| Formula | Space group | System | Theory | Result | experiment |
|---|---|---|---|---|---|
| wurtzite BP | P63mc | at 5 GPa | r²SCAN | static k value 9 | BP (phase not stated) at ambient pressure: static permittivity 11 (zero frequency) |
| TaRuCN | P3m1 | - | GGA-PBEsol | density of states within about 0.2 eV of the Fermi energy 0.615 states/eV per atom; ⟨vF⟩ 3.097 10⁵ m/s | - |
| Hg1 Se4 Te1 Zn4 | Imm2, No. 44 | +2.4% biaxial strain in the (001) plane | HSE06 | calculated band gap 1.3 eV | - |
| F8 Hf1 Ti1 | P2, No. 3 | - | SevenNet-l3i5+D3(BJ) (machine-learned potential) | bulk elastic modulus 15 GPa | - |
| Ba2 N4 Sc1 V1 | P4mm, No. 99 | -2.4% biaxial strain in the (100) plane | GGA-PBE | c-axis length 8.109 Å; mass density 5.451 g/cm3; nearest-neighbor distance averaged over all atoms 2.158 Å; minimum first-shell coordination distance d_min of Ba 2.821 Å; largest Ba–ligand distance in the first coordination shell 3.414 Å; εzz (z normal to the (100) plane) 2.568 % | - |
| Bi | Im-3m | - | GGA-PBEsol | cell volume per atom 30 Å³/atom | Bi (R-3m): volume 34.99 Å³/atom (4 K, diffraction) |
| Al1 In1 O3 | P6_3/mmc, No. 194 | +0.5% biaxial strain in the (0001) plane | GGA-PBEsol | strain energy 0.465 meV per atom; average in-plane normal stress (+ tensile, − compressive) 1.600 GPa | - |
| 2H-WSSe | - | - | PBE+D3(BJ) | calculated min. direct gap 1.719 eV | WSSe (alloy, P63/mmc): optical gap 1.77 eV (1 layer, micro-photoluminescence peak) |